First-principles data

Formula, Space group, Case, Method, Remark, Result, expt.
ordered Mg0.5Hg0.25Zn0.25Te, "P3m1, trigonal", "(11-20) surface, 9.0 Å thick", AM05, -, electron affinity χ 3.4 eV, -
Ir4Cu, "I4/m, tetragonal", "iridium-site silver (Ag_Ir), 3.12% Ag substitution", DFT (r2SCAN), -, average DOS within approximately ±0.4 eV of the Fermi level 0.876 states/eV per atom, -
Ca6Ir6AlGa2, Immm, -, PET-OMat-S (machine-learned potential), -, mean atomic volume 21 A^3/atom, -
Ba2Al3, "P-1, triclinic", "aluminum-site tin (Sn_Al) (site 1 of 2), sublattice concentration 1/18", DFT (r2SCAN), -, average DOS within approximately ±0.4 eV of the Fermi level 0.547 states/eV per atom, -
Ni2AuZn, "Pmmn, orthorhombic", -, DFT (PBEsol), -, Debye temperature from elastic constants 284.4 K, -
TlHfS2Cl, "P21/m, monoclinic", "(001) surface, 8.4 Å thick", hybrid DFT (HSE06), -, ionization energy 6.8 eV, -
Ni2CuTe6, "C2/m, monoclinic", -, r2SCAN+D3(BJ), -, mean Te–neighbor distance (3 nearest neighbors) 2.608 Å, -
Ca3Pt4Si2, "C2/m, monoclinic", "(010) surface, 6.4 Å thick", DFT (PBEsol), -, average DOS within approximately ±0.2 eV of the Fermi level 0.505 states/eV per atom, -
BeCd3SeTe3, "Cm, monoclinic", -, HISS, -, mean atomic volume 30 A^3/atom, -
Hf6RhSn2, "P-62m, hexagonal", "hafnium-site scandium (Sc_Hf) (13-fold site), sublattice concentration 1/18", hybrid DFT (HSE06), -, average DOS within approximately ±0.4 eV of the Fermi level 0.602 states/eV per atom, -
gallium-III, "I4/mmm, tetragonal", "(100) surface, 11.2 Å thick", HSE12s, -, theoretical band gap E_g 0.0 eV, "bulk Ga (Cmce): band gap 0 eV (a metal, no gap)"
ZnN4H8Cl2, "C2/m, monoclinic", "chlorine-site sulfur (S_Cl), sublattice concentration 1/6", DFT (PBEsol), -, total magnetization of the cell 1 Bohr magnetons; largest atomic spin magnetic moment 0.498 Bohr magnetons, -
Al4As3Sb, I-42m, "Sn substituting for Sb, 1 in 4", PET-OMat-S (machine-learned potential), -, substitution energy 1.3 eV, -
ZrAu, "P4/mmm, tetragonal", -, OFR2, -, average DOS within approximately ±0.4 eV of the Fermi level 0.998 states/eV per atom, -
barium bismuthate, "P-1, triclinic", "bismuth-site germanium (Ge_Bi) (site 2 of 2), sublattice concentration 1/6", DFT (PBEsol), -, average DOS within approximately ±0.4 eV of the Fermi level 0.105 states/eV per atom, -
Ti4Fe2PdPtSb4, I-4, -, MACE-MPA-0 (machine-learned potential), -, polycrystalline shear modulus in the Voigt-Reuss-Hill approximation 49.63 GPa; aggregate Young's modulus Y (VRH) 134.1 GPa; max. Γ phonon freq. (computed cell) 246.7 cm^-1; ΔH_mix relative to Ti2FePtSb2 (I-42d) and Ti2FePdSb2 (I-42d) 0.470 meV per atom; Hill-averaged Poisson ratio 0.351; polycrystalline longitudinal sound velocity 5.081 km s⁻¹, -
KDP-type H6AsNO4, -, "arsenic-site tungsten (W_As), sublattice concentration 1/4", revM11, -, theoretical energy separation between the highest filled and lowest empty states 6.388 eV; total magnetization of the cell 1 Bohr magnetons, -
alpha-vanadium pentoxide, "Pmmn, orthorhombic", "(100) surface, 7.1 Å thick", HSEsol, -, theoretical band gap E_g 3.5 eV, "V2O5 (Pmmn): band gap 2.17 eV (n-type, bulk oxide)"
tetragonal zircon BiVO4, I41/amd, "(100) surface, 3.7 Å film", DFT (r2SCAN), -, surface formation energy 0.4 J m⁻², -
CdZnGeO4, Cm, -, hybrid DFT (HSE06), -, ΔE_f -1.4 eV per atom, -
ordered CdTe0.25S0.5Se0.25, "Cm, monoclinic", -, Stillinger-Weber (force field), -, polycrystalline shear modulus in the Voigt-Reuss-Hill approximation 31.14 GPa; aggregate Young's modulus Y (VRH) 78.30 GPa; max. Γ phonon freq. (computed cell) 357.4 cm^-1; ΔH_mix relative to Cd4S3Se (Cm) and Cd4Te3Se (Cm) 23.68 meV per atom; Hill-averaged Poisson ratio 0.257; polycrystalline longitudinal sound velocity 4.197 km s⁻¹, -
Hf3Ta2S3Se7, "P3m1, trigonal", "selenium-site chlorine (Cl_Se) (site 4 of 7), sublattice concentration 1/21", TASK, -, average DOS within approximately ±0.4 eV of the Fermi level 0.326 states/eV per atom, -
Ba6Mg7, "R-3m, rhombohedral", "neutral missing barium atom (v_Ba) (14-fold site), supercell of 26 atoms", DFT (PBEsol), -, average DOS within approximately ±0.4 eV of the Fermi level 1.036 states/eV per atom, -
Ba2MgF6, -, "(100) slab, around 8 Å in thickness, indices relative to the ordered structure's axes, outermost F exchanged for Br", HISS, -, theoretical band gap E_g 6.0 eV, -
Mg5Y3, "Cmmm, orthorhombic", "magnesium-site lithium (Li_Mg) (site 3 of 3), sublattice concentration 1/20", hybrid DFT (HSE06), -, substitution energy 0.4 eV, -
BaAgF5, "P-1, triclinic", "neutral missing fluorine atom (v_F) (site 3 of 5), supercell of 28 atoms", DFT (LDA), doubtful: a label or description may not fit the structure that was computed, theoretical widest DOS gap near the Fermi level E_F 3.545 eV; theoretical energy separation between the highest filled and lowest empty states 0.058 eV, -
La3InO3, "C2/m, monoclinic", "neutral missing indium atom (v_In), relative to the pure elements, supercell of 28 atoms", BEEF-vdW, doubtful: it includes the strain energy of another functional's geometry, energy of formation 1.8 eV, -
Ti2Pt3Zn2, "R-3m, rhombohedral", -, PBEsol+DMFT, -, maximum dynamically screened moment of a d shell in the paramagnetic state 0.136 Bohr magnetons; maximum equal-time d-shell moment 1.586 Bohr magnetons; quasiparticle mass renormalization 1.136, -
HfV2Ag2, "Cmcm, orthorhombic", -, DFT (PBEsol), -, mean atomic volume 16 A^3/atom, -
ordered Cu3Ta0.5Nb0.5Se4, "I-4m2, tetragonal", "selenium-site phosphorus (P_Se) (next to 3 Cu and 1 Ta), sublattice concentration 1/16", r2SCAN+D3(BJ), doubtful: it includes the strain energy of another functional's geometry, substitution energy 1.6 eV, -
W4AlSe8, "F-43m, cubic", -, DFT (PBEsol), -, lowest optical phonon frequency at Γ (imaginary shown as negative) 34.97 cm^-1, -
BeHg3Te4, "Amm2, orthorhombic", -, DFT (r2SCAN), -, a-axis lattice constant 4.471 Å; lattice parameter b 8.972 Å; unit cell dimension c 12.75 Å, -